compound; symmetry; system; theory; remark; result; experiment
orthorhombic W₄Mo; Fmmm; (100) biaxial strain, ε = -1.5%; EAM (force field); -; volume 16 Å³ per atom; -
rhombohedral LiPd₄CuAl₂; R3̄m; -; PET-OMat-S (machine-learned potential); -; formation energy -0.7 eV per atom; -
GeSi3O8; P3; at 3 GPa; r²SCAN; -; calculated band gap 5.6 eV; -
cubic ErS; F4̄3m; (001) biaxial strain, ε = -0.75%; PBE; -; volume 30 Å³ per atom; unstrained ErS (Fm-3m): volume 20.15 Å³/atom (diffraction)
hexagonal TaInS₂; P6̄m2; -; r2SCAN+SOC; -; "density of states within about 0.2 eV of the Fermi level 0.302 states/eV per atom; mean Fermi velocity 5.318 10⁵ m/s"; -
orthorhombic W₂MoO₉; Cmmm; -4.5% equibiaxial strain in (001), other strain components zero; PBEsol; -; "mean distance to the nearest neighbour 1.856 Å; shortest distance from W to its first shell of neighbours 1.849 Å; longest distance from W to its first shell of neighbours 1.901 Å"; -
tetragonal KLiTe; P4/nmm; +3% equibiaxial strain in (001), other strain components zero; GW (G0W0 from PBE); -; calculated smallest direct gap 3.739 eV; -
monoclinic MoSSe; Cm; (100) biaxial strain, ε = +1.5%; PBE+D3(BJ); -; electron effective mass 0.68 electron masses; -
cubic GaCoO₃; Pm3̄m; at the lattice parameters of InCoO₃; revPBE; doubtful; magnetic moment 0.3 μB per atom; -
hexagonal SiSn; P6₃/mmc; -; r²SCAN; -; "density 5.418 g/cm³; mean distance to the nearest neighbour 2.828 Å; lattice constant a 3.875 Å; lattice constant c 6.921 Å; shortest distance from Sn to another atom 2.828 Å"; -
Cs4PbCl6; R-3c; -0.8% biaxial strain in the (11-20) plane; PBE; -; calculated smallest direct gap 4.224 eV; unstrained Cs4PbCl6 (R-3c): optical gap 4.17 eV (polycrystal, optical absorption)
As; -; sheet, +3% uniaxial strain in its plane, at right angles to a shortest lattice vector; PBEsol; -; electron affinity 3.9 eV; -
orthorhombic WPBi; Pmn2₁; -; PBE; -; "density 10.97 g/cm³; mean distance to the nearest neighbour 2.565 Å; lattice constant a 3.160 Å; lattice constant b 6.542 Å; lattice constant c 6.204 Å; mean distance from the P site to its 3 nearest neighbours 2.399 Å"; -
orthorhombic GaAlNAs; Pmm2; (001) biaxial strain, ε = +1.5%; PBE; -; volume 17 Å³ per atom; -
monoclinic W₇Cr; C2/m; -; PBE; -; mean distance from the Cr site to its 8 nearest neighbours 2.721 Å; -
tetragonal Ba₃HfZr₂O₉; P4/mmm; pressurized to 3 GPa; PBEsol; -; volume 14 Å³ per atom; -
Ni21Al2B6; Fm-3m; -; PBE; -; volume 10 Å³ per atom; -
WTiMo2S8; Pm; -; PBE+D3(BJ); -; volume 18 Å³ per atom; -
NaLuO2; I41/amd; +2.25% biaxial strain in the (001) plane; PBE; -; "lattice constant a 4.634 Å; lattice constant c 9.850 Å; density 7.222 g/cm³; mean distance to the nearest neighbour 2.236 Å; shortest distance from Lu to its first shell of neighbours 2.205 Å; longest distance from Lu to its first shell of neighbours 2.331 Å"; -
trigonal TiZrS₃Se; P3m1; -; LDA; -; calculated band gap 0.0 eV; -
trigonal TaMoSSe₃; P3m1; (0001) biaxial strain, ε = -1%; PBE; -; density of states within about 0.2 eV of the Fermi level 0.441 states/eV per atom; -
cubic MoNiSi; F4̄3m; at the lattice parameters of MoIrSi; PBEsol; without LO-TO splitting; highest zone-center phonon 224 cm⁻¹; -
cubic MnTe₂; Pa3̄; -; HSE03; doubtful: the k-mesh, or the interpolation on it, may be too coarse; magnetic moment 0.3 μB per atom; -
SiGe7; Amm2; +1% uniaxial strain along [010]; PBE; -; longest distance from Ge to its first shell of neighbours 2.511 Å; -